Sb2O3 (P21/c, no. 14), -3.6% biaxial strain in the (010) plane, other dimensions held by GW (G0W0 from HSE06) -> calculated bandgap energy 3.47 eV; vs experimental value: unstrained Sb2O3 (senarmontite, Fd-3m): band gap 4.2 eV
BaAg2MoS4 (I222, no. 23) by HSE06 (remark: not the ground state) -> E_form -0.83 eV per atom
Y2IrIn (P4/mmm) by BEEF-vdW -> electronic DOS in a window of about ±0.2 eV centered on the Fermi energy 0.606 states/eV per atom
SrCaSc2N2O2 (Pm, no. 6) by HSE06 (remark: doubtful) -> hole eff. mass (directional harmonic avg.) 1.357 m_e
GaSiP (R3m, no. 160) by PBEsol -> E_form -0.25 eV per atom
Zr2PdN (R3m, no. 160), on the lattice of Ti2PdN by r2SCAN -> electronic DOS in a window of about ±0.2 eV centered on the Fermi energy 0.400 states/eV per atom, mean Fermi speed 4.285 10⁵ m/s, polarization-averaged intraband plasma energy 4.053 eV, ωp (basal plane) 4.745 eV, ħω_p,c 2.060 eV, direction-averaged resistivity scaling figure of merit (ρ0λ) 15.84 10⁻¹⁶ Ω m²
SnSi7 (I-42m) by PBEsol on HSE06 bands + spin-orbit coupling (remark: doubtful) -> 300 K ab-plane hole mobility μh 1535 cm²/(V s), out-of-plane (c-axis) hole mobility at 300 K 1407 cm²/(V s), hole mobility at 300 K averaged over directions in the strained plane 1535 cm²/(V s), μh (300 K, perpendicular to the strained plane) 1407 cm²/(V s)
PtPd3 (P-6m2), on the lattice of PtAu3 by r2SCAN -> bulk resistivity × MFP, basal plane 4.408 10⁻¹⁶ Ω m², ρλ figure of merit for c-axis transport 9.719 10⁻¹⁶ Ω m²
LaCu4In (Cmmm, no. 65) by r²SCAN+SOC -> mean atomic volume 17.4 Å^3/atom
FeGa2Te4 (P-42m, no. 111), -3.6% uniaxial strain along [001] by PBEsol (remark: not the ground state) -> mean atomic volume 28.8 Å^3/atom
Cd4HgSSe4 (R3m, no. 160), +1.6% biaxial strain in the (0001) plane by SOGGA -> elastic strain energy 3.469 meV per atom, direction-averaged in-plane stress σip (positive for tension) 1.377 GPa
CuAg2C3N3S3 (Cm, no. 8), +3.6% biaxial strain in the (001) plane by r2SCAN -> longest S bond length in the first coordination shell 1.661 Å, lattice strain Δd/d0 of the (001) planes -1.521 %
Al3As2Sb (P31m) by PBEsol -> lowest zone-centre optic mode frequency (negative when imaginary) 56.96 1/cm
FeTaSe3 (P21/m) by MS-B86bl (remark: not the ground state) -> magnetic moment 0.55 μB/atom
BaPb3Te4 (Cmmm, no. 65) by r2SCAN -> calculated bandgap energy 1.39 eV
Sc2GeTe (P63/mmc), +3.6% uniaxial strain along [11-20], other dimensions held by r2SCAN -> lowest zone-centre optic mode frequency (negative when imaginary) 72.08 1/cm
Hf4AlSnC2 (P-6m2, no. 187) by LDA -> mean atomic volume 16.3 Å^3/atom
C2H3AgClN (P21/m, no. 11) by r2SCAN -> calculated minimum direct band gap 3.471 eV
Ta2FeZn3 (R-3m, no. 166), on the lattice of Zr2FeZn3 by PBEsol -> average nearest-neighbor distance ⟨dNN⟩ 2.682 Å, ⟨d⟩ from the Ta site to its 16 NNs 3.010 Å
CuAlSe2 (P63/mmc, no. 194) by r2SCAN -> static εr 9.9; vs experimental value: CuAlSe2 (I-42d): static permittivity 8.28 (in the basal plane, polarised infrared reflectivity)
BaAlIn2Ge (Imm2, no. 44) by PBEsol -> isotropic aggregate VP 3.647 km/s, transverse sound velocity vt of the polycrystalline aggregate 1.989 km/s, Debye temperature from elastic constants 222.9 K
Ti6O (P-31m, no. 162), +1% biaxial strain in the (11-20) plane by PBEsol -> electronic DOS in a window of about ±0.2 eV centered on the Fermi energy 0.782 states/eV per atom, elastic strain energy 2.284 meV per atom, direction-averaged in-plane stress σip (positive for tension) 2.312 GPa
LaScNi2Al4 (Amm2, no. 38) by MACE-MPA-0 (machine-learned potential) -> mean atomic volume 17.6 Å^3/atom
Sc2CoPd (P4/mmm, no. 123) by PBEsol -> magnetic moment 0.13 μB/atom
LiFeBr4 (I-4, no. 82), on the lattice of LiFeCl4 by PBEsol (remark: without LO-TO splitting) -> top zone-centre optical mode 336 1/cm
Al3PAs2 (I-4m2) by GFN1-xTB (tight binding) -> lowest zone-centre optic mode frequency (negative when imaginary) 62.26 1/cm
Sc3FeO (Pm-3m) by AM05 -> magnetic moment 0.24 μB/atom
YFe2Al2C (P4/mmm) by PBEsol -> mean atomic volume 13.4 Å^3/atom
CaPbSeO6 (P312, no. 149) by HSE06 -> mean atomic volume 13.1 Å^3/atom
Ga3In2S2 (R-3m, no. 166) by r²SCAN+D3(BJ) -> electronic DOS in a window of about ±0.2 eV centered on the Fermi energy 0.293 states/eV per atom
Ti2CuAl3 (R-3m, no. 166), +0.75% biaxial strain in the (11-20) plane by r2SCAN -> lattice strain Δd/d0 of the (11-20) planes -0.352 %
Mg2SnSiAs4 (I-4, no. 82) by r2SCAN (remark: without LO-TO splitting) -> top zone-centre optical mode 379 1/cm